Simulation summary

We ran vdW-DF-C09 on Cs₂LiAgTiTe₄ [P2] and found that its calculated energy band gap is 1.30 eV.
When ordered Sc₀.₅In₀.₅N [Pmc2₁] is calculated with TASK, the calculated energy band gap is 2.79 eV.
When the (010) facet of ordered Sc₀.₅Ga₀.₂₅Al₀.₂₅N [C2/m] (6.1 Å film) is calculated with HISS, the calculated energy band gap is 3.05 eV.
When Sc₃Rh₂Cu intermetallic [P2/m] is calculated with DFT-PBEsol, the calculated energy band gap is 0.00 eV.
We ran MVS on the (11-20) facet of AuSn₂Bi intermetallic [R3m] (8.5 Å film) and found that its calculated energy band gap is 0.00 eV.
We ran HSE03 on the (101) facet of tetragonal WO₃ [P4/ncc] (6.6 Å film) and found that its calculated energy band gap is 3.36 eV. As measured, bulk WO3 (phase not stated) has a band gap of 2.8 eV (orthorhombic).
We ran DFT-HSE06 on the sodium silver chloride NaAg₂Cl₃ [I4/mmm] and found that its calculated energy band gap is 2.89 eV.
When the iron antimonide FeSb₂ [Pnnm] is calculated with DFT-r2SCAN (remark: doubtful: so small a gap may close between the k-points), the calculated energy band gap is 0.03 eV. Measurements on FeSb2 (Pnnm) find a band gap of 0.03 eV (marcasite, single crystal, electrical resistivity).
When the (100) surface of Ti4MoIr3 [I4/mmm] (6.6 Å film) is calculated with r2SCAN+SOC, the calculated energy band gap is 0.00 eV.
We ran DFT-r2SCAN on the (100) surface of CaPt3P [I4mm] (8.0 Å film) and found that its calculated energy band gap is 0.00 eV. Experimentally, bulk CaPt3P (antiperovskite-based tetragonal, P4/nmm) has a band gap of 0 eV (a metal, no gap).
We ran DFT-HSE06 on KNaPH [P3m1] and found that its calculated energy band gap is 1.83 eV.
We ran HISS on a (100)-oriented slab of lithium copper oxide Li₅CuO₄ (about 10 Å thick (on the ordered crystal's own axes), with Na for the outermost Li) and found that its calculated energy band gap is 2.63 eV.